DFT results

When BaCd2P2 (space group P-3m1) is calculated with derived from HSE06 and from an estimate of the branch point (r2SCAN+rVV10), the shifted charge neutrality level (CNL) above the VBM is 0.63 eV.

When a film of KZnF$_3$ (110) on BeTe (110) is calculated with r2SCAN+rVV10, the interfacial work of separation is 1.15 J m⁻², the shortest nearest-neighbour distance across the interface is 1.50 Å and the potential step due to the interface dipole is -0.147 eV.

We ran r2SCAN meta-GGA on a (21$\bar{3}$0)-oriented Hf$_6$PtAlSb surface (space group P$\bar{6}$, #174) and found that its E$_{surf}$ is 2.01 J m⁻².

We ran r2SCAN+rVV10 with HSE06 band edges on LiF (100) deposited on AgCuS (110), lattice match 2 and found that its VBO (LiF − AgCuS) is -5.95 eV and its CBO (LiF − AgCuS) is 4.77 eV.

When a film of TiH$_2$ (101) on TiSi (001) is calculated with r2SCAN+rVV10, the interfacial work of separation is 2.11 J m⁻², the shortest nearest-neighbour distance across the interface is 1.85 Å and the Φ(TiH$_2$) − Φ(TiSi) is -0.0286 eV.

We ran r2SCAN+rVV10 on a film of Ru (10$\bar{1}$0) on Sr$_3$Sn$_2$O$_7$ (100) and found that its shortest nearest-neighbour distance across the interface is 2.10 Å and its potential step due to the interface dipole is 3.33 eV.

When Ba on top of CdSe (000$\bar{1}$) is calculated with r2SCAN with HSE06 band edges (remark: this method failed a lab check: a barrier's change between two contacts on one III–V crystal; this method failed a lab check: a barrier's change between two nitrides or other such compounds on Si or Ge), the n-type Schottky barrier height is -0.775 eV and the p-type Schottky barrier height is 2.19 eV.

When a film of ZrGe$_2$ (001) on NaCl (100), lattice match 2 is calculated with r2SCAN+rVV10, the shortest nearest-neighbour distance across the interface is 2.76 Å and the potential step due to the interface dipole is 1.36 eV.

We ran r2SCAN meta-GGA on NbN (space group P$\bar{6}$m2, #187) and found that its G is 218 GPa and its elastic modulus (E) is 536 GPa. In experiments on NbN (hexagonal epsilon, P63/mmc), the shear modulus is 201 GPa (ceramic, 300 K, ultrasonic measurements). In experiments on NbN (hexagonal), the Young's modulus is 480 GPa.

We ran r2SCAN with HSE06 band edges on IrSb on amorphous HfO2 (remark: a learned potential made the glass; doubtful) and found that its p-type Schottky barrier height is 3.09 eV.

When BaSi on amorphous HfO2 is calculated with r2SCAN meta-GGA (remark: a learned potential made the glass), the work function of the separated electrode is 2.31 eV and the work of separation W$_{sep}$ without relaxation is 2.00 J m⁻².

We ran r2SCAN+rVV10 on a film of Pt (111) on NaBiO$_3$ (0001) (remark: this method failed a lab check: work of separation) and found that its interfacial work of separation is 1.29 J m⁻².

We ran r2SCAN+rVV10 on a film of hexagonal BN (0001) on FeSi (110) and found that its interfacial work of separation is 0.366 J m⁻², its shortest nearest-neighbour distance across the interface is 3.17 Å and its potential step due to the interface dipole is -0.579 eV.

When NaCl (100) deposited on Cu$_2$HgSiTe$_4$ (001) is calculated with r2SCAN+rVV10 with HSE06 band edges, the VBO (NaCl − Cu$_2$HgSiTe$_4$) is -3.31 eV and the CBO (NaCl − Cu$_2$HgSiTe$_4$) is 2.68 eV.

We ran r2SCAN+rVV10 on P-6m2 TaN(10-10) on P21/c ZrO2(110) and found that its shortest nearest-neighbour distance across the interface is 1.93 Å and its potential step due to the interface dipole is 2.12 eV.

We ran r2SCAN+rVV10 with HSE06 band edges on Fm-3m CdF2(110) on F-43m ZnS(110) and found that its VBO (CdF$_2$ − ZnS) is -3.19 eV and its CBO (CdF$_2$ − ZnS) is -1.37 eV.

When a (101)-oriented ErOsIr surface (space group Imma, #74) is calculated with r2SCAN meta-GGA, the E$_{surf}$ is 2.20 J m⁻².

We ran r2SCAN meta-GGA on Na2HfMn2As2O2 (space group I4/mmm) and found that its theoretical density is 5.85 g/cm³ and its atomization energy per atom is 4.60 eV per atom.

When monolayer Bi2Te3 on W(111) is calculated with r2SCAN+rVV10 (remark: the sheet didn't stay whole), the ideal work of separation (unrelaxed) is 2.67 J m⁻², the interfacial spacing is 1.28 Å, the contact work function is 4.24 eV and the vacuum level shift on adding the 2D layer is 0.239 eV.

We ran r2SCAN+rVV10 on a film of hexagonal MoS$_2$ (0001) on rhombohedral Ga$_2$O$_3$ (0001) and found that its interfacial work of separation is 0.445 J m⁻², its shortest nearest-neighbour distance across the interface is 2.68 Å and its potential step due to the interface dipole is -0.592 eV.

When KF (100) deposited on tetragonal HfO$_2$ (101), lattice match 4 is calculated with r2SCAN+rVV10 with HSE06 band edges, the VBO (KF − HfO$_2$) is -1.09 eV and the CBO (KF − HfO$_2$) is 1.00 eV.

We ran r2SCAN meta-GGA on Pd3In7 (space group Im-3m) and found that its theoretical density is 8.69 g/cm³, its energy relative to competing phases is -24 meV per atom, its atomization energy per atom is 3.37 eV per atom and its density of states at the Fermi level is 0.17 per eV per atom.

When hexagonal GaN (11$\bar{2}$0) deposited on NdNbO$_4$ (010) is calculated with r2SCAN+rVV10 with HSE06 band edges (remark: 4f levels left out), the VBO (GaN − NdNbO$_4$) is 1.72 eV and the CBO (GaN − NdNbO$_4$) is -0.264 eV.

When Cd$_9$O$_2$S$_7$ (space group P$\bar{4}$m2, #115) is calculated with HSE06 hybrid DFT, the theoretical E$_g$ is 1.30 eV.